Measurements on BaTiSi3O9 (P-6c2) find a volume of 13.31 Å³/atom (diffraction). benitoite-type BaTiSi₃O₉ was studied in PET-OMat-S (machine-learned potential), where its mean atomic volume equals 13.8 Å³ per atom.

Within PET-OMat-S (machine-learned potential), CoRuGeSi [P4mm] is found to have a mean atomic volume of 13.1 Å³ per atom.

Within DFT-PBEsol, ZrTiO4 [C2/m] (+2.4% uniaxial strain along [010]) is found to have a mean atomic volume of 13.4 Å³ per atom.

Mg2ZnO3 [P-3m1] (-1.6% biaxial strain in the (0001) plane) was studied in DFT-PBEsol, where its mean atomic volume equals 9.2 Å³ per atom.

Within EAM (force field), Zr₄Mo₅Fe₃ [C2/m] is found to have a mean atomic volume of 16.4 Å³ per atom.

Hf₄VCN₄ [R3m] was studied in SevenNet-l3i5 (machine-learned potential), where its mean atomic volume equals 11.3 Å³ per atom.

When unstrained Na2O (Fm-3m) is measured, the volume is 14.25 Å³/atom (diffraction). Na2O [Fm-3m] (+0.8% biaxial strain in the (110) plane) was studied in DFT-PBEsol, where its mean atomic volume equals 14.2 Å³ per atom.

Experimentally, unstrained NiTe (P63/mmc) has a volume of 18.45 Å³/atom (diffraction). Within DFT (LDA), NiAs-type NiTe (-1.5% (0001) biaxial strain) is found to have a mean atomic volume of 17.4 Å³ per atom.